Computed values

PBE+D3(BJ) gives SbVSe4 [P-6m2] a density of states within about 0.2 eV of the Fermi level of 0.430 states/eV per atom, a spin polarisation near the Fermi level of -23.59 % and a largest spin moment on one atom of 0.965 μB. PBEsol predicts that ilmenite-type MnGeO3 [R-3] (at 20 GPa) has a net magnetic moment of 0.00 μB/atom. PBEsol predicts that PtTiSi2 [Pmmm] (-1.2% uniaxial strain along [010]) has a calculated band gap of 0.00 eV. When PdK2C2 (P-3m1) is measured, the optical gap is 2.55 eV (at the absorption edge's inflection point, at an unstated temperature, by diffuse reflectance, on a powder). revPBE gives PdK2C2 [P-3m1] a calculated band gap of 1.43 eV. PET-OMAD-S (machine-learned potential) gives GeSiC2 [R3m] (+0.5% biaxial strain in the (11-20) plane) an energy relative to the unstrained cell of 0.821 meV/atom and a mean in-plane stress, positive in tension of 2.360 GPa. rev-vdW-DF2 gives B12GeC2 [Cm] (+2.4% uniaxial strain along [001]) (remark: doubtful) a hole mass (harmonic mean over directions) of 0.685 m_e. PBEsol predicts that NbV3Li3O8 [C2/m] has a lattice constant a of 9.928 Å, a lattice constant b of 5.739 Å, a lattice constant c of 5.985 Å, a density of 4.603 g/cm³, a mean distance to the nearest neighbour of 2.036 Å and a β of the conventional cell of 123.4 °. EAM (force field) predicts that Cu4Ag [C2/m] (-1% biaxial strain in the (100) plane) has a volume of 12.9 Å³/atom. revPBE gives Pb2Li7 [Cmmm] (+1.5% uniaxial strain along [100]) a density of states within about 0.4 eV of the Fermi level of 0.204 states/eV per atom. PBEsol predicts that a sheet of PtPI (+2% biaxial strain in its plane) (remark: doubtful) has an ionization energy of 4.33 eV. PBE gives SnK2BrClI4 [I4mm] a volume of 41.2 Å³/atom. In experiments on CoSb2 (P21/c), the formation enthalpy is -13 kcal/mol (single crystal, 298 K). PBE gives CoSb2 [Pa-3] (remark: doubtful: it includes the strain energy of another functional's geometry) a formation energy of -0.01 eV/atom.